Computed values

| Crystal | Symmetry | Functional | Remark | Heat of formation [eV/atom] | measured |
|---|---|---|---|---|---|
| rhombohedral Au<sub>2</sub>CuIn<sub>4</sub> | R-3m, No. 166 | BEEF-vdW | - | -0.11 | - |
| trigonal Hg<sub>3</sub>Zn<sub>3</sub>Se<sub>5</sub>Te | P3m1, No. 156 | HSE06 | doubtful: it includes the strain energy of another functional's geometry | -0.53 | - |
| orthorhombic Cu<sub>2</sub>Ge | Pnma, No. 62 | LDA | - | 0.05 | - |
| monoclinic Bi<sub>4</sub>P<sub>3</sub>Se | Pm, No. 6 | r2SCAN | - | 0.04 | - |
| PuGe3 | P4/mmm | PBEsol | - | -0.58 | - |
| VCrGaC | P-3m1 | OFR2 | doubtful: it includes the strain energy of another functional's geometry | -0.37 | - |
| Ti12Cu3Ni | I4/mmm | PBEsol | - | -0.10 | - |
| La6As2SbBi3 | C2/m | PBEsol | - | -1.23 | - |
| triclinic Au<sub>5</sub>ScS<sub>4</sub> | P-1, No. 2 | PET-MAD-S 1.6 (machine-learned potential) | - | -0.50 | - |
| monoclinic copper germanium selenide (Cu<sub>2</sub>GeSe<sub>3</sub>) | Cm, No. 8 | SOGGA11 | doubtful: it includes the strain energy of another functional's geometry | -0.06 | Cu2GeSe3 (Cc): formation enthalpy = -170 kJ/mol (at 298 K, by electromotive force measurements) |
| Hf5TaAlC3 | P3m1 | PBEsol | - | -0.54 | - |
| tetragonal FePt<sub>2</sub>Rh | I-4m2, No. 119 | PBEsol | - | -0.12 | - |
| BaAgNiAl5 | C2/m | r2SCAN | - | -0.34 | - |
| monoclinic WSn<sub>3</sub>S<sub>7</sub>Te | Pm, No. 6 | r2SCAN+rVV10 | - | -0.42 | - |
| Sn6N6TeS2 | P-31m | PET-MAD-S 1.6 (machine-learned potential) | - | 0.21 | - |
| hexagonal Hf<sub>4</sub>InC<sub>3</sub> | P6<sub>3</sub>/mmc, No. 194 | PET-OMAD-S (machine-learned potential) | - | -0.91 | - |
| HgAl4P4Te | R3m | HSE06 | - | -0.55 | - |
| tetragonal TaPd | P4/nmm, No. 129 | LDA+SOC | - | -0.38 | - |
| tetragonal BiInOS<sub>2</sub> | P4/nmm, No. 129 | LDA | - | -0.99 | - |
| monoclinic SrPtP<sub>6</sub> | C2/m, No. 12 | PET-OMat-S (machine-learned potential) | - | -0.47 | - |
| monoclinic antimony(V) oxide (Sb<sub>2</sub>O<sub>5</sub>) | C2/c, No. 15 | PBEsol | - | -1.29 | formation enthalpy = -230 kcal/mol (291 K) |
| C9H4IN3S2 | P21/c | LDA | doubtful: it includes the strain energy of another functional's geometry | 0.10 | - |
| rhombohedral Ba<sub>2</sub>PtNi<sub>3</sub> | R-3m, No. 166 | WC | - | -0.16 | - |
| rhombohedral SrReF<sub>6</sub> | R-3, No. 148 | SevenNet-l3i5 (machine-learned potential) | - | -2.81 | - |